Computed values

compound & space group & system & measured & method & remark & result \\
\hline
Si2N2O & Cmc21 & +1% uniaxial strain along [100] & Si2N2O (Cmc21): a = 8.891, b = 5.478, c = 4.83 Å (diffraction, on the paper's own axes); unstrained Si2N2O (orthorhombic, Cmc21): density = 2.81 g/cm³ (theoretical density) & DFT-PBE & - & cell length a 9.055 angstrom; lattice parameter b 5.530 angstrom; unit cell dimension c 4.889 angstrom; crystallographic density D$_{x}$ 2.718 g/cm3; average nearest-neighbor distance 1.680 angstrom; shortest Si nearest-neighbour distance 1.644 angstrom \\
HfNbTi$_{2}$O$_{8}$ & Pmmm & +1% biaxial strain in the (001) plane & - & SevenNet-0 (machine-learned potential) & - & volume 12 Å³ per atom \\
rock-salt TiC & Fm-3m & - & C44 = 175 GPa (cubic, single crystal, 298 K), Poisson's ratio = 0.19, longitudinal speed of sound = 10.03 km/s (298 K), transverse speed of sound = 6.1 km/s (ceramic, 96% dense, pulse-echo ultrasonic), Debye temperature = 923 K & DFT-PBE & - & C44 168.3 GPa; Poisson's ratio ν$_{H}$ in the Hill approximation 0.213; longitudinal acoustic velocity (polycrystalline average) 10.02 km s⁻¹; shear sound speed (polycrystalline) 6.050 km s⁻¹; θ$_{D}$ from elastic constants 919.1 K \\
La2ScAlO6 & R-3 & - & - & HSE03 & - & calculated lowest direct bandgap 5.954 eV \\
MgZnO$_{2}$ & P3m1 & +3.6% uniaxial strain along [0001] & - & DFT-PBE & - & frequency of the lowest Γ-point optical mode (negative values denote imaginary frequencies) 125.8 1/cm; ε$_{∞}$ (isotropic average) 3.790 \\
sodium orthovanadate & I$\bar{4}$2m & - & - & PET-OMat-S (machine-learned potential) & - & frequency of the lowest Γ-point optical mode (negative values denote imaginary frequencies) 134.7 1/cm \\
Pd$_{2}$HgNiO$_{4}$ & C2/m & - & - & DFT (LDA) & - & volume 12 Å³ per atom \\
wurtzite SiGe & - & -2.4% biaxial strain in the (11-20) plane & - & DFT-PBEsol & - & elastic strain energy 14.79 meV per atom; average in-plane stress (σ$_{xx}$ + σ$_{yy}$)/2 (tensile > 0) -4.662 GPa \\
MoTe2 & - & sheet & - & LAK & - & IP 4.9 eV \\
ZnHgSeTe & Pmm2 & - & - & Stillinger-Weber (force field) & - & volume 28 Å³ per atom \\
PtAsF & - & free-standing 2D crystal, +3% uniaxial strain in its plane, at right angles to a shortest lattice vector, other dimensions held & - & DFT-PBEsol & without LO-TO splitting & highest Γ-point phonon frequency 335 1/cm \\
MoMnB2 & I41md & - & - & SevenNet-0 (machine-learned potential) & - & volume 9 Å³ per atom \\